crystal	symmetry	system	observed	method	net spin moment [μ_B/atom]
Ti2MnSe4	C2/m, No. 12	parallel spin alignment	-	r²SCAN	0.44
MnK2CsS4	I-42m, No. 121	-	-	WC	0.25
Ba2MnP2O8	C2/m	-	-	GAM	0.38
HfFe4Zr	F-43m	+2% uniaxial strain along [001], other dimensions held	-	HSE06	1.32
MgLa2FeO6	C2/m	at 2 GPa	-	MS-B86bl	0.20
Tl4MnSnF12	R-3m	-	-	r²SCAN	0.17
InCo6Fe5	Immm, No. 71	(001)-plane biaxial strain: -0.8%	-	PBEsol	1.93
Sn3Gd	P4/mmm, No. 123	-1% axial strain in the [110] direction	-	r²SCAN	0.00
Mn2SrBa3O6	C2, No. 5	in the unit cell of Ba3SrCu2O6	-	LDA	0.59
AlAg3Co4	Cm, No. 8	ferromagnetic	-	r²SCAN	0.88
L10 NiFe	P4/mmm, No. 123	pressurized to 4 GPa	Fe0.5Ni0.5 (alloy, Fm-3m) at ambient pressure: saturation moment per atom 1.69 μB (experimental value quoted from Swartzendruber et al.)	PBEsol	1.54
Al2U	Fd-3m, No. 227	-	-	PBEsol	0.76